DFT results

* Hg2Zn3SeTe4 (Imm2): PBE cell volume per atom 31.4 Å^3/atom
* MoCu (R-3m): EAM (force field) cell volume per atom 15.2 Å^3/atom
* GeZr2O6 (Immm): SevenNet-0 (machine-learned potential) cell volume per atom 10.8 Å^3/atom
* dhcp Pd (P63/mmc): PBEsol cell volume per atom 14.6 Å^3/atom; vs experiment: Pd (Fm-3m): volume = 14.75 Å³/atom (diffraction)
* Pb2SnTiO6 (P4mm): MACE-MPA-0 (machine-learned potential) cell volume per atom 13.8 Å^3/atom
* Mn3Ga (Pm-3n), +1% uniaxial strain along [111]: PBEsol cell volume per atom 11.3 Å^3/atom
* HfSiO4 (F-43m): PBEsol cell volume per atom 23.0 Å^3/atom; vs experiment: HfSiO4 (I41/amd): volume = 10.73 Å³/atom (diffraction)
* AgIn (C2/m): r²SCAN cell volume per atom 21.0 Å^3/atom
* In2Ga2NAs3 (Pm), ε_biax = +0.5% in the (100) plane: LDA cell volume per atom 21.5 Å^3/atom
* TiTaCo3Al3 (Pmm2), at 1.5 GPa: MACE-MPA-0 (machine-learned potential) cell volume per atom 13.5 Å^3/atom
* Pb3Hf2NbO9 (P4/mmm): PBE cell volume per atom 14.1 Å^3/atom
* C15 TaV2: r²SCAN cell volume per atom 14.9 Å^3/atom; vs experiment: volume = 15.29 Å³/atom (diffraction)
* LaYAl2O6 (P4/mmm), at 20 GPa: PBEsol cell volume per atom 9.5 Å^3/atom
* Y2Sc5N7 (R-3m): PBEsol cell volume per atom 12.1 Å^3/atom
* tungsten: PBE cell volume per atom 16.1 Å^3/atom; vs experiment: volume = 15.85 Å³/atom (298 K, diffraction)
* BaSrZrTiO6 (Pmm2): SevenNet-l3i5 (machine-learned potential) cell volume per atom 14.1 Å^3/atom